When FeRh₂In (space group P4/mmm) is calculated with HSE06 hybrid DFT (remark: without LO-TO splitting), the highest phonon wavenumber at q = 0 (without LO–TO splitting) is 259 cm^-1.
When TaVSn₂ (space group I4mm) (P = 1 GPa) is calculated with HSE06 hybrid DFT, the calculated band gap is 0.00 eV.
We ran DFT (PBEsol) on NiCu₃Al₄ (space group P4/mmm) and found that its volume per atom is 12.5 Å^3/atom.
When Mg₅C (space group R3̄m) is calculated with rVV10, the DOS near EF (about ±0.2 eV) is 0.487 states/eV per atom.
When Al₆SbAs₅ (space group Cm) is calculated with HSE06 hybrid DFT, the volume per atom is 24.7 Å^3/atom.
We ran HSE06 hybrid DFT on BaSnF₆ (space group R3̄m) and found that its theoretical density is 4.975 g/cm³, its mean nearest-neighbour distance is 2.079 Å, its unit cell dimension a is 7.558 Å, its cell length c is 7.489 Å and its Sn-site bond length averaged over the 6 nearest neighbours is 1.974 Å.
We ran DFT-LDA on SrZnO₂ (space group Pnma) and found that its volume per atom is 12.6 Å^3/atom. In experiments on it, the volume is 13.90 Å³/atom (diffraction).
When Ti₂N (space group Pmmn) is calculated with DFT-LDA, the DOS near EF (about ±0.2 eV) is 0.766 states/eV per atom.
When H₄PF (space group P4̄3m) is calculated with SevenNet-0+D3(BJ) (machine-learned potential), the volume per atom is 9.8 Å^3/atom.
We ran r2SCAN+D4 on Cs2Mg2PBi (space group P4mm) and found that its enthalpy of formation is -0.64 eV/atom.
When InGa₃P₃Sb (space group P3m1) is calculated with PET-MAD-S 1.6 (machine-learned potential), the incompressibility is 66 GPa.
We ran HISS on rocksalt ZrN (space group Fm3̄m) (remark: without LO-TO splitting) and found that its highest phonon wavenumber at q = 0 (without LO–TO splitting) is 522 cm^-1.
We ran Stillinger-Weber (force field) on Cd₃ZnTe₃S (space group Pmm2) (-1% [001] uniaxial strain) and found that its ΔE vs. the undeformed cell is 0.426 meV/atom and its uniaxial tensile stress (negative in compression) is -0.458 GPa.
When Zn₅S₃SeTe (space group R3m) (+1.5% biaxial strain parallel to (101̄0)) is calculated with HSE12s, the volume per atom is 22.7 Å^3/atom.
When P₄Te₃ (space group R3̄m) (P = 1.5 GPa) is calculated with r2SCAN+D3(BJ) (remark: without LO-TO splitting), the highest phonon wavenumber at q = 0 (without LO–TO splitting) is 329 cm^-1.
We ran TASK on Y₃Fe₂Mg (space group P4/mmm) and found that its DOS near EF (about ±0.2 eV) is 1.243 states/eV per atom, its spin polarization near the Fermi level is -55.03 % and its largest single-site spin moment (m_max) is 2.703 Bohr magnetons.